Simulation summary

silicon carbide (SiC) (space group P6̄m2) was studied in DFT (LDA), where its V/N equals 8.9 Å3/atom. Measurements on SiC (R3m) find a volume of 10.36 Å³/atom (diffraction).
Co1 Fe2 Ni1 (space group P2/m) was studied in DFT (r2SCAN) (remark: doubtful: it includes the strain energy of another functional's geometry), where its formation energy from the elements equals -0.05 eV atom⁻¹.
Within PET-OMat-S (machine-learned potential), Bi1 Ge1 Sb1 Te4 (space group I4̄m2) is found to have a formation energy from the elements of -0.03 eV atom⁻¹.
Within DFT-PBE, C1 Hf1 N2 Zr2 (space group P3m1) (keeping the Ti₂HfCN₂ lattice) is found to have an electronic density of states near the Fermi level (within about 0.2 eV) of 0.250 states/eV per atom.
Within DFT (r2SCAN), Ga1 In1 N2 (space group P3m1) ((112̄0)-plane biaxial strain: -1.5%) is found to have a V/N of 13.3 Å3/atom.
YInN2 (space group I41/amd) was studied in HSE06@PBE, where its calculated energy band gap equals 1.93 eV.
Within PET-OMAD-S (machine-learned potential), Li2F (space group P-3m1) (-1.6% uniaxial strain along [11-20]) is found to have a ΔE vs. the undeformed cell of 0.763 meV atom⁻¹ and a uniaxial stress σ (positive in tension) of -1.349 GPa.
Within GFN1-xTB (tight binding), hcp copper ((112̄0)-plane biaxial strain: +3%) is found to have a min. optical phonon freq. at Γ (imag. as negative) of 51.05 cm⁻¹.